DFT results

InPS₄ (space group I4̄, no. 82), +3% [100] uniaxial strain, lateral dimensions fixed; GLLB-SC (remark: doubtful); orientationally averaged effective hole mass (harmonic average) 1.090 m₀
wurtzite indium nitride, +2% (0001) biaxial strain; DFT (PBEsol) (remark: without LO-TO splitting); highest phonon wavenumber at q = 0 (without LO–TO splitting) 541 cm⁻¹; vs expt.: InN (F-43m): highest zone-centre phonon 457 cm⁻¹ (film, Raman scattering)
tetragonal BaTiO3 (space group P4mm), -1.5% biaxial strain in the (001) plane; GW (G0W0@PBEsol); calculated lowest direct band-gap energy E_dir 4.012 eV; vs expt.: unstrained BaTiO3 (tetragonal, P4mm): smallest direct gap 3.05 eV (single crystal, 298 K, from k^2 extrapolation, optical absorption edge)
Mo₂W₃Si₁₀ (space group Fmmm, no. 69); DFT (PBEsol); min. optical phonon freq. at Γ (imag. as negative) 105.1 cm⁻¹